With RPBE, we obtain for the (0001) surface plane of GdMg3Ni8 (R3m) an adsorption energy of O by RPBE of -1.10 eV, an adsorption energy of OH by RPBE of -1.37 eV and an adsorption energy of O less that of OH by RPBE of 0.27 eV.

With the study of doping limits (r²SCAN, against HSE06's band edges), we obtain for T2-MgAl2C2 (P-3m1) a n-type doping limit below the conduction-band bottom of 0.22 eV, a p-type doping limit above the valence-band top of -0.08 eV and a higher doping limit of 0.22 eV.

With the study of doping limits (r²SCAN, against HSE06's band edges), we obtain for ReAs4 (P-1) a n-type doping limit below the conduction-band bottom of -0.06 eV and a p-type doping limit above the valence-band top of -3.14 eV.

With r2SCAN, we obtain for Dy2Ni2Cu (Immm) a density of 9.65 g/cm³, an energy above competing phases of -6 meV/atom and a states at Fermi level of 0.54 per eV per atom.

Calculations on the (010) surface plane of Y3Sn4 (Cmcm) with r2SCAN yield a surface energy of 0.80 J/m2.

Calculations on rhodium(III) sulfide (Pbcn) with G0W0 from r²SCAN (with r²SCAN's spin-orbit coupling added) yield a computed least direct gap by G0W0 with spin-orbit coupling of 1.00 eV and a computed excess of the least direct gap over the band gap by G0W0 with spin-orbit coupling of 0.00 eV.

Calculations on La5Pb3C (P63/mcm) with r2SCAN (remark: the magnetic order is undecided) yield a largest atomic moment of 0.13 μB, a magnetisation of 0.05 T and a size of the spin polarisation at Fermi level of 46 %.

With r2SCAN, we obtain for the (0001) surface of RbZnP (P63/mmc) (remark: may be polar) a surface energy of 0.87 J/m2.

Calculations on the (110) surface plane of Cu2GaBSe4 (I-4) with HSE06, as a correction to r²SCAN+rVV10 yield an ionisation energy by HSE06 of 5.65 eV and an electron affinity by HSE06 at the most stable face of 3.30 eV.

With r2SCAN, we obtain for delafossite cuprous ferrite (R-3m) a bulk modulus of 160 GPa. In experiments on it, the bulk modulus is 156 GPa (3-layer polytype, powder, high-pressure XRD to 10 GPa).

Calculations on the (11-20) surface plane of CdIn4Sb4Se (R3m) with the study of adsorption in HSE06 (starting from r²SCAN+rVV10's structures) yield an adsorption energy of H by HSE06 of 0.75 eV.

Calculations on a neutral Cd vacancy (VCd) in Cd3In2Se6 (R3) with r²SCAN+rVV10 yield a change of the net moment by a vacancy of 0.00 μB.

With r2SCAN, we obtain for ZrAl2Ge (I-4m2) a volume of 17.1 Å³/atom.

With r²SCAN+rVV10, we obtain for the (100) surface plane of defect chalcopyrite zinc gallium selenide (remark: about 0.4 eV less on a face of like energy) a semilocal electron affinity of 4.60 eV and a semilocal ionisation energy of 6.65 eV.

With a symmetry test for polarity (on r²SCAN's structure), we obtain for BaBi2O4 (C2/m) an ideal switching field of 0 MV/cm.

Calculations on Ba4VN4 (P-1) with r²SCAN, for its lowest face yield a surface energy of 0.35 J/m² and a work function of 2.26 eV.